Simulation summary

Al1 F5 Fe1 (Immm, no. 71) by PBEsol -> average volume per atom 11.9 Å3/atom [measured: volume 11.71 Å³/atom (diffraction)]